ordered Mg0.5Zn0.5S0.75Te0.25 (#156) was studied in DFT (PBEsol), where its C44 equals 15.83 GPa, its Poisson's ratio (Hill) equals 0.344, its polycrystalline longitudinal sound velocity equals 4.797 km s⁻¹, its isotropic aggregate VS equals 2.340 km s⁻¹ and its Debye temperature derived from elastic moduli equals 275.2 K.

Within MACE-MPA-0 (machine-learned potential), ordered KTe0.5Se1.5 (#9) is found to have a lowest Γ-point phonon frequency excluding acoustic modes (imaginary reported as negative) of 35.39 cm-1.

Al3Pt4Ti (#123) was studied in HSE06 hybrid DFT (remark: without LO-TO splitting), where its maximum zone-center phonon frequency (no LO-TO splitting) equals 390 cm-1.

ordered HgS0.25Se0.25Te0.5 (#38) was studied in mBEEF, where its V/N equals 31.3 Å³ per atom.

Mg2CdO3 (P-3m1) was studied in PET-OMat-S+D3(BJ) (machine-learned potential), where its average lattice thermal conductivity at 300 K equals 9.620 W/m·K, its basal-plane (⊥ c) lattice thermal conductivity at T = 300 K equals 10.72 W/m·K, its κL,c(300 K) equals 7.416 W/m·K and its average lattice thermal conductivity of the isotopically pure crystal at 300 K equals 9.928 W/m·K.

Within HSE06 hybrid DFT, InAuAt4 (#82) (on the lattice of AgInAt4) is found to have a calculated VBM–CBM gap of 1.74 eV.

MoV6 (#148) (+3% biaxial strain in the (0001) plane) was studied in BEEF-vdW, where its V/N equals 14.1 Å³ per atom.

ordered AlP0.375As0.5Sb0.125 (#6) was studied in AM05, where its calculated VBM–CBM gap equals 0.66 eV.

Within r2SCAN meta-GGA, Zr3P2O3 (#63) is found to have an electron effective mass of 0.61 m0.

Ga2SbTe4 (#87) was studied in r2SCAN meta-GGA, where its theoretical density equals 5.569 g cm⁻³, its mean nearest-neighbor separation equals 2.712 angstrom, its unit-cell parameter a equals 8.209 angstrom, its lattice parameter c equals 6.828 angstrom and its average distance from Te to its 2 nearest neighbors equals 2.650 angstrom.

Within PBEsol+D3, BaSnF6 (Fm-3m) (-0.8% biaxial strain in the (001) plane) is found to have a lowest Γ-point phonon frequency excluding acoustic modes (imaginary reported as negative) of -64.58 cm-1.

Within HSE06 hybrid DFT, SnAu2BeS4 (#82) is found to have a calculated minimum direct band gap of 0.944 eV.

Within rev-vdW-DF2, MnFeCo2Ni8 (Fmm2) is found to have a net magnetic moment μ of 1.14 μB/atom.

Within DFT-LDA, MnCo4Pd (P2/m) is found to have a mean density of states in a window of roughly ±0.2 eV centred on EF of 0.944 states/eV per atom, a spin polarisation of the electronic states near the Fermi level of -50.06 % and a max. atomic spin moment ms of 3.332 Bohr magnetons.

Within r²SCAN+D3(BJ), aluminum monotelluride (AlTe) (#12) is found to have a V/N of 31.5 Å³ per atom.

ordered Zn0.5Hg0.5Te (#156) was studied in rev-vdW-DF2, where its E_f equals -0.23 eV atom⁻¹.

GaNaFr2Cl5F (#107) was studied in WC, where its calculated minimum direct band gap equals 2.976 eV.

Within MACE-MPA-0 (machine-learned potential), RbCs2Br3 (#164) is found to have a bulk modulus of 11 GPa.

Within r2SCAN meta-GGA, ordered CuSn0.5Si0.5O3 (#25) (+0.75% shear strain between [100] and [010]) (remark: not the ground state; doubtful: it relaxed to a cell whose proportions differ from the given one's by over 8%) is found to have a max. atomic spin moment ms of 0.705 Bohr magnetons, an energy relative to the unstrained structure of 0.046 meV/atom and a shearing stress of 0.162 GPa.

Within HSE06 hybrid DFT, SiGe7 (P-4m2) is found to have a V/N of 22.6 Å³ per atom.

Within optB88-vdW, Zn3MgCsAs3 (#25) is found to have an E_f of -0.45 eV atom⁻¹.

Within EV93, ZrNiF6 (#148) is found to have a max. atomic spin moment ms of 1.755 Bohr magnetons.

Within r²SCAN+D3(BJ), IrLiO2 (#166) is found to have an ε(0) of 52.2.

In experiments on RuB2 (Pmmn), the volume is 8.97 Å³/atom (diffraction). ReB2-type ruthenium diboride (#194) was studied in PET-OMAD-S (machine-learned potential), where its V/N equals 8.8 Å³ per atom.